Simulation summary

| compound | space group | system | method | remark | result | measured |
|---|---|---|---|---|---|---|
| Zn3NaRbO4 | Cm | - | MACE-MPA-0 (machine-learned potential) | - | lowest optical phonon at the zone centre (negative if imaginary) 77.31 cm⁻¹ | - |
| HgI | I4/mmm | -2% biaxial strain parallel to (001) | GW (G0W0@r2SCAN) | - | calculated band gap 2.71 eV | HgI (I4/mmm): band gap 2.37 eV (at 300 K, by optical absorption, on a single crystal) |
| ScCuTe2 | R-3m | - | HSE06 | - | volume 24.5 Å³/atom | - |
| wurtz-stannite CdCu2SiS4 | - | P = 5 GPa | HSE06 | - | onset of strong absorption (10 per μm) 4.110 eV; reflectance at 589 nm 18.45 %; refractive index at 589 nm 2.506; extinction coefficient at 589 nm 0.000; refractive index at 193 nm 2.655; extinction coefficient at 193 nm 1.441 | - |
| Rh8Mo | I4/mmm | - | r²SCAN | - | lattice constant a 8.106 Å; lattice constant c 3.817 Å; density 12.17 g/cm³; mean distance to the nearest neighbour 2.664 Å | - |
| AuSn4InSb4 | P2 | -0.5% uniaxial strain along [001] | GGA-PBEsol | - | volume 26.4 Å³/atom | - |
| Al3Pd2U | P6/mmm | - | GGA-PBEsol | not the ground state | volume 17.1 Å³/atom | - |
| tetragonal YOCl | P4/nmm | - | GAM | - | calculated band gap 5.21 eV | - |
| Ge2SnSiO8 | Imm2 | - | SevenNet-0+D3(BJ) (machine-learned potential) | - | energy of formation -1.95 eV/atom | - |
| InCs2Cl5 | P4/mmm | - | r²SCAN | doubtful | hole mass (harmonic mean over directions) 1.755 m_e | - |
| SnLi8GeO8 | Amm2 | - | r²SCAN | - | energy of formation -2.13 eV/atom | - |
| NiCa2O4 | I4/mmm | spin-unpolarized | r²SCAN | - | volume 11.4 Å³/atom | - |